Computed values

compound; symmetry; case; method; remark; result; expt.
intermetallic Ti5Ni7; P-3m1; (10-10)-oriented surface, 8.2 Å film; HISS; doubtful: it includes the strain energy of another functional's geometry; specific surface energy 2.16 J m⁻²; -
yttrium aluminum chloride Y4AlCl5; C2/m; (010)-oriented surface, 7.5 Å film; r2SCAN; doubtful: the gap is so narrow that the bands may be crossed or inverted; calculated band-gap energy 0.07 eV; -
Cu3Sn; I4/mmm; (100) surface, 3.8 Å film; r2SCAN+SOC; doubtful; density of states within about 0.2 eV of the Fermi energy 0.414 states/eV per atom; -
intermetallic Nb6VPt; I4/mmm; -; PBEsol; -; density of states within about 0.4 eV of the Fermi energy 0.928 states/eV per atom; -
rubidium copper oxide RbCuO2; Cmcm; -; PBEsol; -; average volume per atom 19.2 A^3/atom; volume 19.50 Å³/atom (diffraction)
Ti4Cu2Al3Pt; Amm2; -; r2SCAN; -; "density of states within about 0.4 eV of the Fermi energy 0.622 states/eV per atom; spin polarization around the Fermi energy 3.71 %; max. atomic spin moment ms 0.651 Bohr magnetons"; -
molybdenum nickel silicide MoNi2Si3; R3m; -; r2SCAN; -; density of states within about 0.2 eV of the Fermi energy 0.444 states/eV per atom; -
lanthanum tantalum nitride La3Ta2N6; -; (101)-cut slab, about 12 Å thick, with Cr for the outermost Ta; PBEsol; -; "avg. NN distance rNN 2.087 Å; geometric thickness (center to center of the outermost atoms) 10.80 Å; first-neighbor distance from a substitutional site to the film's host atoms 1.795 Å"; -